r2SCAN run on Ba3H2TeI2 (I4mm) finished: mean atomic volume = 35.0 Å³ per atom
r2SCAN+rVV10 run on Pb2ThSe4 (I-42d, #122) finished: mean atomic volume = 26.6 Å³ per atom
r2SCAN run on Rb3Cl2F3 (P4/mmm, #123) finished: mean atomic volume = 24.4 Å³ per atom
r2SCAN+rVV10 run on HgTe2O5 (P21/c, #14) finished: mean atomic volume = 16.2 Å³ per atom
r2SCAN+rVV10 run on Na3VS4 (P-43n, #218) finished: mean atomic volume = 24.5 Å³ per atom [measured: Na3VS4 (P-421c): volume 22.65 Å³/atom (293 K, diffraction)]
r2SCAN run on Li4ZnAl (P3m1, #156) finished: mean atomic volume = 15.9 Å³ per atom
r2SCAN+rVV10 run on NaGaTeS (Ima2, #46) finished: mean atomic volume = 24.8 Å³ per atom
PBEsol run on ZrNbGa6 (P4/mmm) finished: mean atomic volume = 16.1 Å³ per atom
r2SCAN run on LiMg4In (Cmmm, #65) finished: mean atomic volume = 21.5 Å³ per atom
HSE06+D3 run on Ag2HgGa2Te5 (Cm, #8) finished: mean atomic volume = 30.1 Å³ per atom
r2SCAN+D4 run on Bi3AsTe3Se3 (P3m1, #156) finished: mean atomic volume = 31.1 Å³ per atom
r2SCAN+rVV10 run on CaPbF6 (R-3) finished: mean atomic volume = 15.5 Å³ per atom
HSE06 run on BaNbO2N (Pmc21, #26) finished: mean atomic volume = 14.4 Å³ per atom
r2SCAN run on YbF2 (P-62m) finished: mean atomic volume = 12.8 Å³ per atom
r2SCAN run on MgHfF6 (R-3, #148) finished: mean atomic volume = 15.0 Å³ per atom
r2SCAN run on V2H (Pn-3m, #224) finished: mean atomic volume = 10.2 Å³ per atom
HSE06+D3 run on Ruddlesden-Popper Ba2ZrO4 (I4/mmm) finished: mean atomic volume = 16.3 Å³ per atom [measured: volume 17.16 Å³/atom (diffraction)]
r2SCAN run on IrAs (P212121), no spin finished: mean atomic volume = 16.1 Å³ per atom
r2SCAN run on SmTl (Pm-3m, #221) finished: mean atomic volume = 28.3 Å³ per atom [measured: volume 28.09 Å³/atom (diffraction)]
r2SCAN run on delafossite AgRhO2 (R-3m, #166) finished: mean atomic volume = 12.8 Å³ per atom
r2SCAN run on Ba2CuRhN2 (Pmmm) finished: mean atomic volume = 20.0 Å³ per atom
r2SCAN run on Mg2Ti4C3O3 (P-3m1, #164) finished: mean atomic volume = 9.9 Å³ per atom
r2SCAN run on Lu3Ag2AuO6 (C2/m, #12) finished: mean atomic volume = 15.6 Å³ per atom
r2SCAN run on LaYO2Se (I4mm, #107) finished: mean atomic volume = 19.2 Å³ per atom